When WMoO6 (P4/n) is calculated with TPSS (remark: doubtful), the CBM effective mass is 0.24 m_0. We ran DFT-PBE on CeRhIn5 (P4/mmm) ((001)-plane biaxial strain: -3.6%) and found that its spin polarisation in the vicinity of the Fermi level is 48.48 %, its largest local magnetic moment (spin contribution) is 0.683 Bohr magnetons, its energy relative to the unstrained structure is 27.20 meV per atom and its direction-averaged in-plane stress σ_ip (positive for tension) is -5.198 GPa. In the lab, unstrained CeRhIn5 (P4/mmm) shows an ordered moment of 0.8 μB (for Ce, incommensurate helix, moments in a-b plane). We ran mBJ on GaAl6BAs8 (P-42m) and found that its hole eff. mass (directional harmonic avg.) is 0.278 m_0. We ran optB88-vdW on GePb4C5 (R3m) and found that its formation energy from the elements is 1.31 eV/atom. We ran PW91 on Co5Cu3 (P-6m2) (constrained to the Co5Pd3 lattice) and found that its net spin moment is 1.09 μ_B/atom. When Na2Re2AsP (P4mm) ((001)-plane biaxial strain: +3%) is calculated with DFT-PBE, the length of lattice vector a is 4.085 angstrom, the c-axis length is 7.027 angstrom, the mass density is 7.424 g/cm^3, the mean nearest-neighbour distance is 2.666 angstrom, the shortest bond length from As to its first coordination sphere is 2.554 angstrom and the longest center-to-vertex distance in the As coordination polyhedron is 2.554 angstrom. We ran PBE+D3(BJ) on I-gold monobromide ([001]–[100] shear strain: +3.6%) and found that its hole eff. mass (directional harmonic avg.) is 0.413 m_0, its energy relative to the unstrained structure is 0.042 meV per atom and its shear stress is 0.017 GPa. When α-quartz silicon dioxide (P3_221) is calculated with HSE06+D3(BJ), the calculated smallest direct gap is 7.991 eV. Experiment gives SiO2 (P42/mnm) an optical gap of 8.75 eV (single crystal, 290 K, optical absorption threshold). We ran DFT-PBE on cubic perovskite lead titanium oxide (16 GPa) and found that its atomic volume is 11.6 Å³/atom. In experiments on PbTiO3 (P4mm) at ambient pressure, the volume is 12.68 Å³/atom (298 K, diffraction). When Cu2GaBS4 (I-4) is calculated with PET-OMAD-S (machine-learned potential), the Hill shear modulus is 45.68 GPa, the Young's modulus E in the Hill approximation is 118.8 GPa, the elastic stiffness c11 is 138.1 GPa, the elastic stiffness c12 is 79.86 GPa, the elastic stiffness c13 is 79.53 GPa and the elastic stiffness c33 is 140.5 GPa. We ran DFT-PBEsol on hexagonal Mg2Ni (P6_222) and found that its length of lattice vector a is 5.141 angstrom, its c-axis length is 13.07 angstrom, its mass density is 3.573 g/cm^3, its mean nearest-neighbour distance is 2.616 angstrom, its shortest bond length from Ni to its first coordination sphere is 2.570 angstrom and its longest center-to-vertex distance in the Ni coordination polyhedron is 2.655 angstrom. As measured, Mg2Ni (P6222) has a = 5.205, c = 13.236 Å (diffraction) and a density of 3.43 g/cm³ (hexagonal, calculated from unit cell). When Cu15Al4 (P4/mmm) (-2% biaxial strain in the (001) plane) is calculated with DFT-r2SCAN, the (001) out-of-plane strain is 2.648 %. We ran HSE03 on SnSiGe2 (Cm) ((100)-plane biaxial strain: -3%) (remark: doubtful: the gap is so narrow that the bands may be crossed or inverted) and found that its calculated smallest direct gap is 0.491 eV. When ZrSi2O6 (C2) (uniaxially strained by +2% along [100], zero transverse strain) is calculated with GLLB-SC, the CBM effective mass is 0.70 m_0. We ran rVV10 on PbCdPF (P4/nmm) and found that its compression modulus is 56 GPa. When Zr2TiNbN4 (Pmmm) is calculated with AM05, the atomic volume is 11.0 Å³/atom. When TiCrN (P3m1) (constrained to the TiWN lattice) is calculated with DFT-PBEsol (remark: doubtful), the mean nearest-neighbour distance is 2.021 angstrom and the Cr-site bond length averaged over the 3 nearest neighbours is 1.988 angstrom. When TiPdSi2 (P21/m) (+2.4% shear strain between [001] and [010]) is calculated with DFT-PBE, the density of states within about 0.2 eV of the Fermi energy is 0.330 states/eV per atom. When a sheet of NbPtS4 (+1.2% biaxial strain in its plane) is calculated with vdW-DF-C09 (remark: doubtful: the average over energy may be far from the value at the Fermi level itself, and can even change the other way), the density of states within about 0.2 eV of the Fermi energy is 0.583 states/eV per atom. We ran DFT-PBE on rock-salt lead(II) selenide (Fm-3m) (under biaxial strain of +1.6% in the (001) plane, other dimensions fixed) (remark: without LO-TO splitting) and found that its maximum zone-center phonon frequency (no LO-TO splitting) is 29 cm-1. In experiments on unstrained PbSe (Fm-3m), the zone-centre TO phonon is 5.4 meV (far-infrared reflection). When B1 strontium sulphide is calculated with PBE0, the calculated E_gap is 4.73 eV. As measured, it has a band gap of 4.1 eV. We ran DFT-PBE on LiDyCo (Pnma) and found that its formation energy from the elements is 0.01 eV/atom. We ran PW91 on HfWO5 (Amm2) (constrained to the TiWO5 lattice) and found that its density of states within about 0.2 eV of the Fermi energy is 0.087 states/eV per atom. We ran DFT-PBE on HfTaNb2C4 (Cmmm) and found that its Debye temperature from elastic constants is 639.3 K.